First-principles data

| compound | space group | system | theory | remark | result | experiment |
|---|---|---|---|---|---|---|
| V6Pd2CuAu | Amm2 | - | GGA-PBEsol | - | average volume per atom 14 Å³ per atom | - |
| BaGeO6Te | No. 188 | - | vdW-DF2 | without LO-TO splitting | highest-frequency Γ mode without LO–TO splitting 646 cm^-1 | - |
| CdF6Ir | No. 148 | - | SevenNet-l3i5 (machine-learned potential) | - | elastic constant C44 10.79 GPa; VRH Poisson's ratio 0.280; longitudinal wave velocity of the polycrystalline aggregate 2.225 km/s; S-wave velocity of the polycrystalline material 1.230 km/s; Debye temperature derived from elastic moduli 161.6 K | - |
| BCu4P | No. 123 | - | SevenNet-l3i5 (machine-learned potential) | - | lowest zone-centre optic mode frequency (negative when imaginary) 106.8 cm^-1 | - |
| Zr2Zn | I4/mmm | - | PET-OMAD-S (machine-learned potential) | - | formation energy from the elements -0.2 eV/atom | - |
| Cl6In2PbSr | No. 146 | - | vdW-DF | - | average volume per atom 36 Å³ per atom | - |
| Ga2Al2N3As | Cmm2 | - | GGA-PBEsol | - | formation energy from the elements -0.6 eV/atom | - |
| tetragonal O3RuSr | No. 140 | (110) plane strained biaxially by -1% | PET-OMat-S (machine-learned potential) | - | average volume per atom 12 Å³ per atom | unstrained O3RuSr (Pnma): volume 12.08 Å³/atom (diffraction) |
| SrCu3O4 | Cmmm | -0.5% uniaxial strain along [010] | HSE | doubtful | max. atomic spin moment ms 0.650 μ_B | - |
| AlCNSi | No. 156 | (11-20) plane strained biaxially by -1.5% | vdW-DF3-opt1 | - | theoretical lowest direct band-gap energy E_dir 4.221 eV | - |
| CaO6RuSr2 | No. 87 | - | PBEsol+SOC | - | magnetic moment 0.2 μB/atom | - |
| GeZr2 | No. 129 | - | rev-vdW-DF2 | - | density of states N(E) averaged over approximately EF ± 0.2 eV 0.640 states/eV per atom | - |
| WMo8 | I4/mmm | - | PET-MAD-S 1.6 (machine-learned potential) | - | average volume per atom 16 Å³ per atom | - |
| In4P3Sb | No. 156 | - | WC | - | average volume per atom 28 Å³ per atom | - |
| Al2AsBi3Ga2 | No. 156 | constrained to the Ga2Al2AsSb3 lattice | GGA-PBEsol | - | lowest zone-centre optic mode frequency (negative when imaginary) 16.77 cm^-1 | - |
| MnNi7 | No. 225 | - | HSE | - | density of states N(E) averaged over approximately EF ± 0.2 eV 0.361 states/eV per atom; degree of spin polarisation around EF -31.30 %; max. atomic spin moment ms 3.924 μ_B | - |